Calculated properties

Within r²SCAN, VPO5 [P4/nmm, #129] is found to have an energy of formation of -2.47 eV per atom. In the lab, VPO5 (phase not stated) shows a formation enthalpy of -1658.5 kJ/mol (298 K).
S replacing C (site 2 of 2) in Zr5C3Sn2 [C2/m, #12] (substituted fraction x = 1/9) was studied in HSE (remark: doubtful: it includes the strain energy of another functional's geometry), where its substitution energy equals -0.29 eV.
Within HSE, Zr3Fe2Ir [P4/mmm, #123] (remark: doubtful: it includes the strain energy of another functional's geometry) is found to have an energy of formation of -0.32 eV per atom.
A neutral Ag vacancy defect in BaAgAuS2 [C2/m, #12] (supercell size: 30 atoms) was studied in HSE, where its calculated widest gap near the Fermi level equals 1.815 eV and its calculated gap between filled and empty levels equals 0.000 eV.
Within rev-vdW-DF2, W2VReTe8 [Imm2, #44] is found to have a mean electron mass of 0.92 electron masses.
XA-type Mn2CoGa was studied in GGA-PBEsol (remark: doubtful), where its calculated band gap equals 0.00 eV. In the lab, it shows a band gap of 0 eV (metallic, no gap).
A 2D sheet of Hf2SnS5Se [Cm, #8] (1 layer thick) was studied in r2SCAN+D3(BJ), where its ionization potential equals 6.57 eV.
The (110) surface of antifluorite Mg2Ge [Fm-3m] (6.7 Å film) was studied in r²SCAN, where its ionization potential equals 4.11 eV.
Y2Ni4CuP3 [P-4m2, #115] was studied in rev-vdW-DF2, where its density of states within about 0.4 eV of the Fermi level equals 0.539 states/eV per atom.
Within BLYP, Sr4AgAu3Bi4 [P-43m, #215] is found to have an energy of mixing from SrAuBi and SrAgBi in the F-43m structure of 1.201 meV/atom.
Within PET-OMat-S (machine-learned potential), a neutral Zn vacancy in Hf4ZnGaN2 [P-6m2] (32-atom cell, from the pure elements) is found to have a defect formation energy of 1.87 eV.
Within HSE, ordered YNiAl0.5Ga1.5 [Cm, #8] is found to have a bulk modulus of 98 GPa.
Within MACE-MPA-0 (machine-learned potential), Mg replacing In (site 3 of 5) in In5Al2P7 [P1, #1] (substituted fraction x = 1/10) is found to have a substitution energy of -0.51 eV.
A neutral O vacancy defect (site 3 of 4) in La4RhO7 [C2/m, #12] (supercell size: 36 atoms) was studied in GGA-PBEsol, where its density of states within about 0.4 eV of the Fermi level equals 0.171 states/eV per atom.
a CaMgIn(100) slab [Pnma, #62] (thickness t = 7.7 Å) was studied in AM05, where its work function equals 2.41 eV.
Within HSE06+D3(BJ), P replacing S (site 6 of 8) in HfTi2SnS8 [P3m1, #156] (substituted fraction x = 1/24) (remark: doubtful) is found to have a substitution energy of 2.60 eV.
The (10-11) surface of Nb2V3Mo2 [R-3m] (7.5 Å film) was studied in GGA-PBEsol, where its work function equals 3.83 eV.
Within r²SCAN, a (001)-oriented film of Sc5Bi4Se (film thickness ~15 Å, plane indexed on the ordered lattice, Sb replacing the outermost Bi atoms) is found to have a work function of 3.87 eV.
Zr substituting for Hf in Hf2C [Fd-3m] (1 in 32) was studied in r²SCAN, where its lattice constant a equals 9.250 Å, its mean distance from the doped site to its 3 nearest neighbours equals 2.293 Å and its change in volume per atom equals 0.193 %.
Within mBEEF, a Hf2FeIn(110) slab [P4/mmm, #123] (thickness t = 4.3 Å) is found to have a calculated band gap of 0.00 eV.
Within HSE, ScMoC2 [P63/mmc, #194] is found to have a density of states within about 0.2 eV of the Fermi level of 0.569 states/eV per atom.
Within r2SCAN+SOC, a SrPd2Ga(10-10) slab [P63/mmc, #194] (thickness t = 11.3 Å) (remark: doubtful: it includes the strain energy of another functional's geometry) is found to have a surface energy of 1.25 J/m².
Within HSE, In replacing Sn in Zr6IrSn2 [P-62m, #189] (substituted fraction x = 1/6) is found to have a density of states within about 0.4 eV of the Fermi level of 0.729 states/eV per atom.
Sc substituting for Hf (13-fold site) in Hf5Te4 [I4/m] (1 in 15) was studied in SevenNet-0 (machine-learned potential), where its substitution energy equals -0.69 eV.